[PET-OMat-S (machine-learned potential)] VSnO4 in No. 30: average volume per atom = 11.3 A^3/atom
[PBE+D3(BJ)] Ga3PAs2 in No. 8, +1.2% strain applied along the [001] axis: effective mass of electrons = 0.05 m0
[DFT-PBEsol] Hf6CN5 in No. 12, -1.6% strain applied along the [100] axis: density of states N(E) averaged over approximately E_F ± 0.4 eV = 0.255 states/eV per atom
[DFT-PBEsol] InAlO3 in P63/mmc, -2% biaxial strain in the (0001) plane: effective mass of electrons = 0.28 m0
[r2SCAN+D3(BJ)] ZnSn3O4 in No. 107: lowest optical phonon frequency at Γ (imaginary shown as negative) = 90.52 cm⁻¹
[DFT-r2SCAN] Li3Ge2 in P4/mbm: average volume per atom = 16.6 A^3/atom
[PET-OMat-S (machine-learned potential)] InScAl2N4 in P-42m: ΔH_f = -1.05 eV/atom
[HSE06@PBE] Al4As3PO16 in No. 82: calculated band gap = 6.31 eV
[rev-vdW-DF2] TaNbO2S2 in Cm, +2.4% biaxial strain in the (100) plane, other dimensions held: density of states N(E) averaged over approximately E_F ± 0.2 eV = 0.429 states/eV per atom
[DFT (LDA)] 2H-tungsten disulfide: hole effective mass m_h* harmonically averaged over directions = 0.685 m0; vs expt.: WS2 (single layer, P63/mmc): hole mass 0.4 m_e (monolayer, film, 110 K, ARPES)
[DFT-PBEsol] CoPd3Ni2Si3 in No. 119, pressurized to 6 GPa: density of states N(E) averaged over approximately E_F ± 0.2 eV = 0.638 states/eV per atom
[DFT (LDA)] Ce2SnS5 in No. 55, -0.5% biaxial strain parallel to (100) (remark: doubtful): density of states N(E) averaged over approximately E_F ± 0.4 eV = 1.202 states/eV per atom, degree of spin polarisation around E_F = 62.57 %
[DFT-PBEsol] bismuth sulfobromide (BiSBr), atomically thin sheet, under an in-plane biaxial strain of -0.75%: effective mass of electrons = 0.15 m0
[GW (G0W0@PBE)] Janus SnSSe in No. 156, pressurized to 2 GPa: calculated minimum direct band gap = 1.769 eV
[DFT-r2SCAN] CoRu in No. 123 (remark: doubtful): net magnetic moment μ = 0.86 μB/atom
[DFT-PBE] rock-salt niobium carbide in No. 225: average volume per atom = 11.2 A^3/atom; vs expt.: volume 11.16 Å³/atom (diffraction)
[DFT-PBE] Ru2Co in P-62m, on the lattice of Ru2Pt: density of states N(E) averaged over approximately E_F ± 0.2 eV = 1.269 states/eV per atom, degree of spin polarisation around E_F = -7.78 %, highest spin moment of any atom = 1.526 Bohr magnetons
[r2SCAN+D3(BJ)] tetragonal silicon disulfide in No. 122: average volume per atom = 21.5 A^3/atom; vs expt.: volume 21.34 Å³/atom (diffraction)
[DFT-r2SCAN] Rb2Fe3O4 in No. 15: highest spin moment of any atom = 3.520 Bohr magnetons
[SevenNet-l3i5 (machine-learned potential)] ZrNi3 in No. 221: arithmetic mean of the Voigt and Reuss shear moduli = 60.73 GPa, E_VRH = 165.0 GPa, stiffness matrix element C11 = 260.3 GPa, stiffness matrix element C12 = 160.9 GPa, stiffness matrix element C44 = 69.48 GPa, ν_VRH = 0.358
[DFT-PBEsol] scandium tantalate (ScTaO4) in No. 115, pressurized to 3 GPa: ΔV/V_0 = -1.490 %
[PBE+D2] RuMoN2 in No. 187, in the TiMoN2 lattice: density of states N(E) averaged over approximately E_F ± 0.2 eV = 0.810 states/eV per atom, Fermi-surface average of v_F = 3.261 10⁵ m/s
[PET-OMAD-S (machine-learned potential)] CdMg3S3Te in No. 156: average volume per atom = 25.5 A^3/atom
[SCAN] MgCdPb2O4 in No. 99: calculated band gap = 1.28 eV